ordered Si$_{0.5}$Ge$_{0.5}$ (Iba2)
functional: LDA
volume: 19 Å³/atom

FLiPbTe (P4/nmm), at 6 GPa
functional: PBEsol
remark: doubtful
mean electronic relative permittivity: 8.637
long-wavelength refractive index (mean over directions): 2.939

Cu3Si2 (C2/m)
functional: r2SCAN
formation energy: 0.1 eV/atom

AuGe$_{3}$Sr (I4mm)
functional: r2SCAN
density: 7.698 g/cm³
mean distance to the nearest neighbour: 2.742 Å
lattice constant a: 4.598 Å
lattice constant c: 10.26 Å
mean distance from the Ge site to its first shell of neighbours: 2.639 Å

Ge$_{7}$SiSn$_{4}$ (P3m1)
functional: r2SCAN
lowest optical phonon at the zone centre (negative if imaginary): 29.51 cm⁻¹

InPt$_{2}$W (P4/mmm)
functional: PBEsol
density of states within about 0.2 eV of the Fermi level: 0.621 states/eV per atom
shear modulus (Hill average): 49.63 GPa
Young's modulus (Hill average): 137.9 GPa
elastic constant C11: 298.0 GPa
elastic constant C12: 154.1 GPa
elastic constant C13: 169.7 GPa

ordered Cs$_{0.5}$Rb$_{0.5}$CaSb (P4mm)
functional: HSE06
computed band gap: 2.1 eV

Cl$_{5}$NbRb$_{2}$Se (I4mm)
functional: r2SCAN+D3(BJ)
remark: doubtful
mean electron effective mass: 1.92 m_e

Rh$_{2}$Ru (P$\bar{3}$m1)
functional: HSE06
density of states within about 0.2 eV of the Fermi level: 0.826 states/eV per atom
mean Fermi velocity: 6.935 10⁵ m/s

gray antimony (Sb)
functional: PET-OMAD-S (machine-learned potential)
remark: without LO-TO splitting
highest zone-center phonon frequency: 134 cm-1
observed: highest zone-centre phonon = 150 cm⁻¹ (at room temperature, by Raman spectroscopy, on crystalline antimony of 99.999% purity)

MoVN (P3m1)
functional: MACE-MPA-0 (machine-learned potential)
volume: 11 Å³/atom

F$_{3}$NZn$_{3}$ (Pm$\bar{3}$m)
functional: r2SCAN
mean lattice thermal conductivity at 300 K: 6.230 W/(m K)
mean lattice thermal conductivity at 300 K with a single isotope of each element: 6.285 W/(m K)

Au$_{5}$Pt (Cmmm)
functional: AM05
formation energy: 0.0 eV/atom

Ir$_{3}$Ti$_{4}$V (I4/mmm)
functional: OFR2
remark: doubtful: it includes the strain energy of another functional's geometry
formation energy: -0.8 eV/atom

FeNbSb (F$\bar{4}$3m), -3% biaxial strain parallel to (001), zero out-of-plane strain
functional: M11
computed band gap: 5.8 eV
observed: unstrained FeNbSb (F-43m): band gap = 0.41 eV (room-temperature FTIR reflectance)

Bi$_{2}$O$_{11}$Ti$_{4}$ (C2/m)
functional: r2SCAN
volume: 12 Å³/atom
observed: volume = 12.24 Å³/atom (diffraction)

CaCu2SiP (I4mm)
functional: optB88-vdW
volume: 16 Å³/atom

O$_{3}$Sr (Aea2), +4.5% shear deformation between [100] and [010]
functional: WC
energy relative to the unstrained cell: 2.861 meV/atom
shear stress: 1.433 GPa

Zr3MoRu2 (P4/mmm)
functional: HSE06
density of states within about 0.2 eV of the Fermi level: 0.538 states/eV per atom
shear modulus (Hill average): 76.13 GPa
Young's modulus (Hill average): 201.0 GPa
elastic constant C11: 314.6 GPa
elastic constant C12: 147.2 GPa
elastic constant C13: 103.1 GPa

Mg2Cd2HgTe5 (R3m), -1.2% biaxial strain in the (0001) plane
functional: AM05
computed smallest direct gap: 0.775 eV

Br$_{3}$Cl$_{3}$Cs$_{2}$Te (Cm)
functional: PBEsol
remark: doubtful: it relaxed to a cell whose proportions differ from the given one's by over 8%
static dielectric constant: 8

ZnS (R3m)
functional: PBEsol
lowest optical phonon at the zone centre (negative if imaginary): 56.00 cm⁻¹
mean electronic relative permittivity: 6.059
long-wavelength refractive index (mean over directions): 2.462
birefringence (extraordinary less ordinary index): 0.013
observed: ZnS (ZnS type): electronic permittivity = 5.07; ZnS (sphalerite, F-43m): refractive index = 2.35 (at 589 nm); ZnS (wurtzite, P63mc): size of the birefringence = 0.004 (single crystal, at 1400 nm)

Cu₂GaBTe₂Se₂ (#5)
functional: PET-MAD-S 1.6 (machine-learned potential)
shear modulus (Hill average): 32.65 GPa
Young's modulus (Hill average): 83.75 GPa
highest zone-centre vibration of the computed cell: 500.9 cm⁻¹
energy of mixing from Cu2GaBSe4 and Cu2GaBTe4 in the I-4 structure: 24.64 meV/atom
Poisson's ratio (Hill average): 0.282
longitudinal speed of sound in a polycrystal: 4.277 km/s

NaLa2TlTe4 (P2/m)
functional: r2SCAN
volume: 37 Å³/atom